Simulation summary

With r²SCAN+D3, Reuss's bound, as under hydrostatic pressure, we obtain for otavite (CdCO3) a bulk modulus of 103 GPa. Measurements on it find a bulk modulus of 98 GPa (powder, 295 K, X-ray P-V data to 7.3 GPa).

Calculations on Heusler Pd2TiSn (Fm-3m) with r2SCAN yield a formation energy of -0.61 eV/atom.

Calculations on rhodochrosite (MnCO3) (No. 167) with AM05 yield an isotropic shear modulus of 44.0 GPa, an isotropic Young's modulus of 115 GPa, an isotropic Poisson's ratio of 0.310, an elastic constant C11 of 200 GPa, an elastic constant C12 of 85.6 GPa and an elastic constant C13 of 65.3 GPa. Experiment gives MnCO3 (R-3c) a C11 of 224 GPa (Brillouin scattering), a C12 of 93 GPa (Brillouin scattering) and a C13 of 76 GPa (Brillouin scattering).

Calculations on NdB6 (No. 221) with r²SCANh yield an elastic constant C33 of 492 GPa, an elastic constant C44 of 72.4 GPa and an elastic constant C66 of 72.4 GPa. Experiment gives NdB6 (Pm-3m) a C44 of 59 GPa (single crystal, 200 K, ultrasonic).

With AM05, we obtain for CeCoIn5 (No. 123) an isotropic shear modulus of 46.2 GPa, an isotropic Young's modulus of 116 GPa, an isotropic Poisson's ratio of 0.254, an elastic constant C11 of 140 GPa, an elastic constant C12 of 44.2 GPa and an elastic constant C13 of 49.3 GPa.

Calculations on Rb2TeI6 (Fm-3m) with vdW-DF3-opt2 yield a formation energy of -0.77 eV/atom.

Calculations on 1T-TiTe2 (P-3m1) with BLYP (remark: it relaxed far from the starting structure) yield a formation energy of -0.72 eV/atom. When it is measured, the formation enthalpy is -50.9 kcal/mol.

Calculations on Sr2(VO)3(SeO3)5 (Pnma) with SCAN yield a volume of 14.3 Å³/atom. When it is measured, the volume is 14.57 Å³/atom (293 K, diffraction).

With HSE06+D3, we obtain for NaCaB5O6(OH)6·5H2O (No. 2) an isotropic shear modulus of 20.2 GPa, an isotropic Young's modulus of 52.0 GPa, an isotropic Poisson's ratio of 0.288, an elastic constant C11 of 84.5 GPa, an elastic constant C12 of 19.6 GPa and an elastic constant C13 of 21.0 GPa.

With r2SCAN, we obtain for Er3Al5O12 garnet a longitudinal speed of sound of 7.34 km/s, a transverse speed of sound of 4.24 km/s and a Debye temperature of 638 K. Measurements on Er3Al5O12 (Ia-3d) find a Debye temperature of 630 K.

With HSEsol, we obtain for chalcopyrite CdGeAs2 a Debye temperature of 279 K. Experimentally, it has a Debye temperature of 253 K (single crystal).

Calculations on NaH (No. 225) with PBE0 yield a volume of 13.9 Å³/atom. In the lab, it shows a volume of 14.53 Å³/atom (diffraction).

With HISS, we obtain for Tl4Nb2S11 (No. 2) (r2SCAN+rVV10 optimized structure) a calculated band gap of 2.13 eV.

With RPBE, we obtain for Cs2CdGe3Se8 (P212121) (remark: it relaxed far from the starting structure) a lattice constant a of 8.084 Å, a lattice constant b of 15.052 Å and a lattice constant c of 18.556 Å. Experiment gives Cs2CdGe3Se8 (P212121) a = 7.705, b = 12.682, c = 17.821 Å (293 K, diffraction, on the paper's own axes).

With r2SCAN, we obtain for Rb2Cu2TiS4 (No. 132) a volume of 23.1 Å³/atom. Experimentally, Rb2Cu2TiS4 (P42/mcm) has a volume of 22.95 Å³/atom (153 K, diffraction).

With OFR2, we obtain for hexagonal Mn5Si3 a net magnetic moment of 1.50 μB/atom.